Simulation summary

crystal; space group; system; theory; remark; result; experimental value
Al1 Co3 Mo4 Nb8; Pm-3m; -; LDA; -; magnetic moment per atom 0.12 μB per atom; -
PbS (lead sulfide); Amm2; biaxial ε_∥ = +1%, (001) plane; PET-OMAD-S (machine-learned potential); doubtful: it relaxed to a cell whose proportions differ from the given one's by over 8%; "elastic strain energy 0.483 meV/atom; average of the two in-plane principal stresses (tension taken as positive) 0.264 GPa"; -
As2 C1 Li2; I4/mmm; -; AM05; -; V/N 26.8 A^3/atom; -
Al6 As7 B1; R3m; -; r2SCAN+D4; -; calculated band gap 0.61 eV; -
Pt3 Ta1; Fm-3m; -; PBEsol+SOC; -; "average DOS within approximately ±0.2 eV of the Fermi level 0.693 states/eV per atom; average v_F 4.217 10⁵ m/s"; -
WAu4; R-3m; -; r2SCAN+SOC; -; average DOS within approximately ±0.2 eV of the Fermi level 0.468 states/eV per atom; -
Co1 Pd1 Pt1 Ru1; Pmmm; -; PBEsol+SOC; -; "average DOS within approximately ±0.2 eV of the Fermi level 1.513 states/eV per atom; max. atomic spin moment m_s 1.561 μ_B; largest orbital moment magnitude on any atom 0.091 μ_B"; -
UAs2 (uranium diarsenide); Pnma; -; SevenNet-0 (machine-learned potential); -; V/N 21.4 A^3/atom; UAs2 (P4/nmm): volume = 21.15 Å³/atom (diffraction)